{"compound": "FeTaCl8", "space_group": "Cmcm", "method": "r2SCAN+U+rVV10", "largest atomic moment [μB]": 3.85, "magnetisation [T]": 0.00, "lead of parallel spins over the best other order [meV per magnetic atom]": -7}
{"compound": "Cr2SiO7", "space_group": "P1", "method": "r2SCAN+U", "remark": "the magnetic order is undecided", "largest atomic moment [μB]": 1.61, "magnetisation [T]": 0.19, "lead of parallel spins over the best other order [meV per magnetic atom]": -0.2}
{"compound": "orthorhombic Fe2CdAg2Se5", "space_group": "Cmc21", "method": "r2SCAN", "largest atomic moment [μB]": 3.46, "magnetisation [T]": 0.00, "lead of parallel spins over the best other order [meV per magnetic atom]": -423}
{"compound": "orthorhombic KOsO4H2", "space_group": "C2221", "method": "r2SCAN", "largest atomic moment [μB]": 1.04, "magnetisation [T]": 0.00, "lead of parallel spins over the best other order [meV per magnetic atom]": -116}
{"compound": "cubic Mn4BiCsCl6", "space_group": "F-43m", "method": "r2SCAN+U+rVV10", "largest atomic moment [μB]": 4.38, "magnetisation [T]": 0.00, "lead of parallel spins over the best other order [meV per magnetic atom]": -22}
{"compound": "monoclinic Fe3NiLi4O8", "space_group": "Cm", "method": "r2SCAN", "largest atomic moment [μB]": 3.53, "magnetisation [T]": 0.00, "lead of parallel spins over the best other order [meV per magnetic atom]": -353}
{"compound": "tetragonal Co4Fe9Y6Sb", "space_group": "I4/mcm", "method": "r2SCAN", "remark": "the magnetic order is undecided", "largest atomic moment [μB]": 2.76, "magnetisation [T]": 0.00, "size of the spin polarisation at Fermi level [%]": 0.0, "lead of parallel spins over the best other order [meV per magnetic atom]": -3}
{"compound": "WOI3", "space_group": "P42/mnm", "method": "r2SCAN+rVV10", "largest atomic moment [μB]": 0.37, "magnetisation [T]": 0.00, "lead of parallel spins over the best other order [meV per magnetic atom]": -11}
{"compound": "monoclinic Fe10CeSi2", "space_group": "C2/m", "method": "r2SCAN", "largest atomic moment [μB]": 2.80, "magnetisation [T]": 1.62, "size of the spin polarisation at Fermi level [%]": 28}
{"compound": "orthorhombic Fe3O5", "space_group": "Cmcm", "method": "r2SCAN+U", "largest atomic moment [μB]": 3.87, "magnetisation [T]": 0.00, "size of the spin polarisation at Fermi level [%]": 0.0, "lead of parallel spins over the best other order [meV per magnetic atom]": -131.9}
{"compound": "trigonal Al3AuFe", "space_group": "P3m1", "method": "r2SCAN", "largest atomic moment [μB]": 1.66, "magnetisation [T]": 0.21, "size of the spin polarisation at Fermi level [%]": 40, "lead of parallel spins over the best other order [meV per magnetic atom]": 2}
{"compound": "triclinic CrZrB2O6", "space_group": "P-1", "method": "r2SCAN+U", "largest atomic moment [μB]": 3.20, "magnetisation [T]": 0.00, "lead of parallel spins over the best other order [meV per magnetic atom]": -1}
{"compound": "triclinic Cr2O7I", "space_group": "P1", "method": "r2SCAN+rVV10", "remark": "the magnetic order is undecided", "largest atomic moment [μB]": 2.25, "magnetisation [T]": 0.24, "lead of parallel spins over the best other order [meV per magnetic atom]": 0.0}
{"compound": "trigonal RuMnLiBr6", "space_group": "P312", "method": "r2SCAN+U+rVV10", "largest atomic moment [μB]": 4.52, "magnetisation [T]": 0.00, "lead of parallel spins over the best other order [meV per magnetic atom]": -3}
{"compound": "monoclinic TcBr3", "space_group": "C2/c", "method": "r2SCAN+rVV10", "largest atomic moment [μB]": 1.54, "magnetisation [T]": 0.23, "lead of parallel spins over the best other order [meV per magnetic atom]": 16}
{"compound": "orthorhombic FeBaF4", "space_group": "Cmc21", "method": "r2SCAN", "largest atomic moment [μB]": 3.36, "magnetisation [T]": 0.00, "lead of parallel spins over the best other order [meV per magnetic atom]": -31, "lab value": "ordered moment = 4.1 μB (for Fe, 4.2 K)"}
{"compound": "monoclinic Ni(OH)3·H2O", "space_group": "C2", "method": "r2SCAN+U+rVV10", "remark": "the magnetic order is undecided", "largest atomic moment [μB]": 1.66, "magnetisation [T]": 0.17, "lead of parallel spins over the best other order [meV per magnetic atom]": 0.0}
{"compound": "hexagonal NiU2P2", "space_group": "P63/mmc", "method": "r2SCAN", "largest atomic moment [μB]": 2.14, "magnetisation [T]": 0.00, "size of the spin polarisation at Fermi level [%]": 0.0, "lead of parallel spins over the best other order [meV per magnetic atom]": -19.8}
{"compound": "Lu2Co17", "space_group": "P63/mmc", "method": "r2SCAN", "largest atomic moment [μB]": 1.93, "magnetisation [T]": 1.42, "size of the spin polarisation at Fermi level [%]": 65, "lead of parallel spins over the best other order [meV per magnetic atom]": 89, "lab value": "saturation magnetisation = 1.27 T (298 K)"}
{"compound": "monoclinic FePO4", "space_group": "Cc", "method": "r2SCAN+U", "largest atomic moment [μB]": 3.85, "magnetisation [T]": 0.00, "lead of parallel spins over the best other order [meV per magnetic atom]": -18, "lab value": "FePO4 (Pnma): ordered moment = 4.15 μB (for Fe, at 2 K, by neutron diffraction, on a powder)"}
{"compound": "hexagonal Fe3Sc2Si", "space_group": "P63/mmc", "method": "r2SCAN", "largest atomic moment [μB]": 2.37, "magnetisation [T]": 0.00, "size of the spin polarisation at Fermi level [%]": 0.0, "lead of parallel spins over the best other order [meV per magnetic atom]": -53}
{"compound": "rhombohedral MnRa2Cl6", "space_group": "R-3", "method": "r2SCAN+U", "largest atomic moment [μB]": 4.46, "magnetisation [T]": 0.00, "lead of parallel spins over the best other order [meV per magnetic atom]": -1}
{"compound": "monoclinic V3LiO4", "space_group": "C2/m", "method": "r2SCAN+U", "largest atomic moment [μB]": 1.97, "magnetisation [T]": 0.00, "lead of parallel spins over the best other order [meV per magnetic atom]": -251}
{"compound": "tetragonal Co4Fe3Ge", "space_group": "P4/mmm", "method": "r2SCAN", "largest atomic moment [μB]": 3.15, "magnetisation [T]": 1.99, "size of the spin polarisation at Fermi level [%]": 28}